RuSi$_2$ (No. 140) / SevenNet-0 (machine-learned potential) (remark: without LO-TO splitting) / highest Γ-point phonon frequency: 379 cm^-1
Ca$_3$PN$_3$ (No. 123) / HSE (remark: without LO-TO splitting) / highest Γ-point phonon frequency: 1138 cm^-1
scheelite ZrGeO$_4$, under biaxial strain of +0.8% in the (100) plane / r²SCAN (remark: without LO-TO splitting) / highest Γ-point phonon frequency: 787 cm^-1 [experimental value: unstrained ZrGeO4 (I41/a): highest zone-centre phonon = 802 cm⁻¹ (powder, Raman spectroscopy)]
TaAsO (No. 14) / SevenNet-0 (machine-learned potential) (remark: without LO-TO splitting) / highest Γ-point phonon frequency: 512 cm^-1
HgTe (No. 216) / r²SCAN (remark: without LO-TO splitting) / highest Γ-point phonon frequency: 101 cm^-1 [experimental value: HgTe (zinc blende, F-43m): highest zone-centre phonon = 116 cm⁻¹ (film, 1.5 K, resonant Raman scattering)]
Cr3Rh (Pm-3m) / GGA-PBEsol (remark: without LO-TO splitting) / highest Γ-point phonon frequency: 315 cm^-1
BeCdSe$_2$ (No. 31) / HSE (remark: without LO-TO splitting) / highest Γ-point phonon frequency: 520 cm^-1
Cs2SiH6 (Fm-3m) / GGA-PBEsol (remark: without LO-TO splitting) / highest Γ-point phonon frequency: 1745 cm^-1